Calculated properties

In the lab, WSeS (P3m1) shows an optical gap of 1.84 eV (film, 1 layer, photoluminescence band centre). We ran HSE06@PBE on WSeS [Cm] (+2% biaxial strain in the (001) plane, other dimensions held) and found that its calculated energy gap is 1.3 eV.